DFT results

formula  symmetry  observed  functional  result
tetragonal As2V4Zr  P4_2/mnm  -  PBEsol  mass per unit volume 7.05 g/cm³; DOS at EF 0.73 per eV per atom
tetragonal Ag2Cl4Fe  I-42m  -  PBEsol+DMFT at 600 K  share of the density of states projected onto magnetic ions at the poorer edge of that gap 4 %
cubic Ag3Sb  Fm-3m  Ag3Sb (Pmm2): volume = 18.69 Å³/atom (diffraction)  r2SCAN  atomic volume 19.8 Å³ per atom
monoclinic barium monoferrite  C2  BaFe2O4 (hexagonal, P63/mmc): density = 4.78 g/cm³ (298 K, X-ray)  PBE  mass per unit volume 4.55 g/cm³; ΔE vs. competing phases -79 meV/atom; cohesive energy Ec 5.31 eV per atom
monoclinic CuF6KMn  P2/m  -  r2SCAN  formation energy -2.58 eV per atom
Na2CO3  C2/m  density = 2.532 g/cm³ (monoclinic)  HSE06  computed minimum direct energy gap 5.83 eV; mass per unit volume 2.54 g/cm³
monoclinic BeGaO6Re  P2_1  -  r2SCAN+rVV10  incompressibility 32 GPa
rhombohedral GeMn2O6Tc  R3  -  r2SCAN+U  mass per unit volume 5.73 g/cm³; ΔE vs. competing phases 1 meV/atom